First-principles data

Within r²SCAN, a cadmium substitutional on palladium in PdNi (space group R-3m) (dopant: Cd, 25%) is found to have a density of electronic states g(E) within roughly 0.4 eV on either side of the Fermi level of 0.881 states/eV per atom, a degree of spin polarisation around E_F of -56.87 %, a total spin moment per cell of 3.844 μB and a largest local magnetic moment (spin contribution) of 0.979 μB.
Within PBEsol, the tetragonal zirconium trialuminide(100) surface (thickness t = 8.0 Å) is found to have a density of electronic states g(E) within roughly 0.2 eV on either side of the Fermi level of 0.517 states/eV per atom.
the matlockite-type BaFCl(100) surface (space group P4/nmm) (thickness t = 4.4 Å) was studied in HSE06@PBE, where its theoretical band-gap energy equals 6.9 eV.
Within LDA, the body-centered tetragonal carbon(101) surface (4.3 Å film with H-terminated surfaces) is found to have a nucleus-to-nucleus film thickness excluding hydrogen atoms of 2.890 Å and a minimum interatomic distance excluding H atoms of 1.496 Å.
the Si3C(11-20) surface (space group R3m) (thickness t = 9.9 Å) was studied in r²SCAN, where its theoretical band-gap energy equals 0.0 eV.
A neutral copper interstitial in wurtzite boron phosphide (supercell of 36 atoms) was studied in PBE+D4, where its theoretical largest energy gap near the Fermi level equals 0.681 eV and its theoretical highest occupied to lowest unoccupied eigenvalue gap equals 0.000 eV. Measurements on undoped BP (F-43m) find a band gap of 2.0 eV (298 K).
Within r²SCAN, the VWSi4(010) surface (space group Cmmm) (thickness t = 3.9 Å) is found to have a density of electronic states g(E) within roughly 0.2 eV on either side of the Fermi level of 1.120 states/eV per atom.
Within PBE, SiGe7 (space group P-43m) is found to have an isotropic aggregate V_S of 3.156 km s⁻¹ and an elastic-constant Debye temperature T_D of 361.9 K.
Within PBEsol, the Li3PS2Se2(110) surface (space group Fmm2) (thickness t = 14.4 Å) (remark: doubtful: it includes the strain energy of another functional's geometry) is found to have a surface energy per unit area of 0.3 J/m2.
Within RPBE, the (11-20) surface of BAlAsSb (space group R3m) (3.8 Å film) is found to have a conduction band minimum below the vacuum level of 3.9 eV.
Within rev-vdW-DF2, SnGeSe4 (space group P2/m) is found to have a density of electronic states g(E) within roughly 0.2 eV on either side of the Fermi level of 0.226 states/eV per atom.
Within PET-MAD-S 1.6 (machine-learned potential), the orthorhombic zirconium ruthenium phosphide(010) surface (thickness t = 3.9 Å) is found to have a surface energy per unit area of 2.3 J/m2.
Within PBEsol, the zinc silicon nitride(11-20) surface (space group R3m) (thickness t = 4.6 Å) is found to have a valence band maximum below the vacuum level of 5.6 eV.
A neutral zirconium-site vacancy in ZrTi3O8 (space group Cm) (48-atom supercell, elemental reference states) was studied in r²SCAN (remark: doubtful: it includes the strain energy of another functional's geometry), where its defect formation energy equals 15.0 eV.
Within LDA, a neutral nitrogen-site vacancy in ScInN2 (space group R-3m) (28-atom supercell, elemental reference states) (remark: doubtful: it includes the strain energy of another functional's geometry) is found to have a defect formation energy of 3.2 eV.
Within PBE, the wurtzite cadmium telluride(10-10) surface (thickness t = 8.1 Å) is found to have a theoretical minimum direct band gap of 1.374 eV. As measured, CdTe (P63mc) has a band gap of 1.47 eV (film, UV-Vis absorption).
The (001) surface of MgO (space group Fm-3m) (6.2 Å film) was studied in HSE06@PBE, where its valence band maximum below the vacuum level equals 6.5 eV. Experimentally, MgO (Fm-3m) has an ionisation energy of 6.7 eV (MIES).
Within Stillinger-Weber (force field), Cd2Hg3Se2Te3 (space group Imm2) is found to have a modulus of rigidity (Hill average) of 18.65 GPa, an E_Hill of 49.28 GPa, a VRH Poisson's ratio of 0.321, a polycrystalline longitudinal sound velocity of 3.127 km s⁻¹, an isotropic aggregate V_S of 1.605 km s⁻¹ and an elastic-constant Debye temperature T_D of 169.7 K.
Within LDA, L10 AgPd is found to have a density of electronic states g(E) within roughly 0.4 eV on either side of the Fermi level of 0.544 states/eV per atom and a mixing enthalpy (reference states: Ag and Pd, both in space group Fm-3m) of -35.47 meV/atom.
The (001) surface of Au (space group Fm-3m) (4.1 Å film) was studied in PBEsol, where its surface energy per unit area equals 1.3 J/m2. In the lab, Au (Fm-3m) shows a mean surface energy of 1.41 J/m² (at melting point, in vacuum, zero creep).
Within PET-OMat-S (machine-learned potential), a neutral silicon-site vacancy (site 5 of 5) in Pb2Ge5Si5 (space group P3m1) (36-atom supercell, elemental reference states) is found to have a defect formation energy of -0.6 eV.
the InAl3As4(010) surface (space group Cm) (thickness t = 6.1 Å) was studied in MACE-MPA-0 (machine-learned potential), where its surface energy per unit area equals 0.6 J/m2.
MgSiAsP (space group I2_12_12_1) was studied in PBEsol, where its average electron effective mass equals 0.34 m0.
A 2D sheet of SnGeSb4Te8 (space group P2/m) (2-layer-thick film) was studied in HSE06@PBE, where its valence band maximum below the vacuum level equals 4.7 eV.